DFT results

formula	symmetry	method	net magnetic moment μ [μB/atom]	measured
WO(PO4)	Pna2_1	r2SCAN+U	0.1	-
BaNiBN	P4/nmm	DFT-PBE	0.0	-
Mn2Co4SbAs	R-3m	DFT-r2SCAN	1.5	-
La2Au3Al5	Ibam	DFT-PBEsol	0.0	-
Sr2NbMoO6	P4/mcc	DFT-r2SCAN	0.0	-
CrSBr	F-43m	r2SCAN+rVV10	1.0	CrSBr (orthorhombic layered van der Waals, Pmmn): saturation moment per atom = 0.9167 μB (single crystal, in a saturating field, magnetization)
CoMnO2	Pna2_1	r2SCAN+U	0.5	-
Si2CO6	R-3m	DFT-r2SCAN	0.0	-